Calculated properties

formula & space group & system & functional & result & measured \\
\hline
rock-salt yttrium(III) nitride & - & - & AM05 & volume per atom 14 Å³/atom & volume 14.65 Å³/atom (diffraction) \\
TiGe & P63/mmc & (0001) facet, 15.2 Å film & LDA & N(E_F) 0.495 states/eV per atom & - \\